Simulation summary

MnMo4SiB2 in #140
functional: r2SCAN
volume: 12.1 Å³ per atom

CrB4 in #71
functional: r2SCAN
volume: 7.4 Å³ per atom
lab value: volume = 7.45 Å³/atom (diffraction)

U2GeN2 in #139
functional: r2SCAN
formation energy: -1.28 eV per atom

LiCrS2 in R-3m
functional: PBE
density: 3.24 g/cm³
cohesive energy: 3.97 eV/atom
lab value: LiCrS2 (ordered NiAs type, P-3m1): density = 3.26 g/cm³ (X-ray density, X-ray diffraction)

Ta8LaN in #129
functional: r2SCAN
volume: 19.0 Å³ per atom

Al3InCa2P4 in #156
functional: r2SCAN
net magnetic moment: 0.00 μB per atom

Cu2CaO4 in #88, spin polarization neglected
functional: PBE
density: 4.82 g/cm³
cohesive energy: 4.36 eV/atom

Cr2SiB2 in #194
functional: r2SCAN
bulk modulus: 214 GPa

AgTmTe2 in #166
functional: HSEsol
density: 8.02 g/cm³
energy above competing phases: 74 meV/atom
lab value: AgTmTe2 (trigonal, CuScS2 type, P3m1): density = 7.93 g/cm³ (X-ray)

KCuF4 in Cmcm
functional: HSE06
calculated band gap: 3.33 eV

AlCuGeSe4 in #82
functional: r2SCAN+rVV10
density: 4.88 g/cm³
energy above competing phases: -9 meV/atom
cohesive energy: 3.81 eV/atom
lab value: AlCuGeSe4 (tetragonal): density = 4.76 g/cm³ (calculated from lattice parameters, X-ray)

GaAuCl4 in #2
functional: rev-vdW-DF2
volume: 27.9 Å³ per atom

CuFeKAs2 in #119
functional: r2SCAN
energy above competing phases: -9 meV/atom
states at Fermi level: 0.44 per eV per atom

ordered Mg0.5Cd0.5S in #122
functional: r2SCAN+rVV10
density: 3.52 g/cm³
energy above competing phases: 29 meV/atom
cohesive energy: 3.54 eV/atom

MnAgNaTe2 in #43
functional: r2SCAN
volume: 30.2 Å³ per atom

Fe3F8 in #38
functional: r2SCAN+U
net magnetic moment: 0.00 μB per atom